First-principles data

compound; space group; case; functional; remark; result; experiment
Ti3HfCP3; R3m; uniaxial strain ∥ [0001]: -3%; PBEsol; -; DOS within ~0.2 eV of EF 0.502 states/eV per atom; -
RbLiTa2O6; Fm-3m; -; LDA; -; effective mass of electrons 0.39 mₑ; -
rhombohedral LaGaO3; R-3c; initialized in the R3c phase; PBE; -; calculated energy band gap 3.3 eV; LaGaO3 (Pnma): band gap = 4.4 eV
sederholmite (NiSe); -; -; PBE; -; volume 15 Å³ per atom; volume = 15.51 Å³/atom (diffraction)
NbW2CN2; P-6m2; uniaxial strain ∥ [0001]: +2.4%; PBEsol; -; DOS within ~0.2 eV of EF 0.305 states/eV per atom; -
LaLuO3; P3m1; at 8 GPa; GW (G0W0@PBE); doubtful: the result may have an error that comes from the set-up or the analysis; calculated Eg^dir 5.008 eV; LaLuO3 (perovskite, Pnma) at ambient pressure: optical gap = 5.6 eV
La6AlSb; P4/mmm; -; PET-OMat-S (machine-learned potential); -; "Hill shear modulus 21.66 GPa; VRH-averaged elastic modulus E 55.31 GPa; elastic constant C11 58.54 GPa; elastic constant C12 30.11 GPa; elastic constant C13 32.69 GPa; elastic constant C33 64.10 GPa"; -
WMo2ReS8; P3m1; -; r2SCAN; -; net magnetic moment μ 0.1 Bohr magnetons per atom; -
Ga3B5N6P2; P3m1; -; HSE06; -; calculated Eg^dir 0.380 eV; -
LiInPCl; R3m; at 8 GPa; PBE+D3(BJ); -; lowest zone-centre optic mode frequency (negative when imaginary) 69.11 cm⁻¹; -
Ni2AuAg; C2/m; non-spin-polarized; PBEsol; -; "DOS within ~0.4 eV of EF 1.123 states/eV per atom; energy with respect to the ferromagnetically initialized state 5.14 meV per Ni atom"; -
HfMo2N3; C2/m; ordered, space group C2/m, 50% unlike pairs; r2SCAN; -; formation energy -0.9 eV per atom; -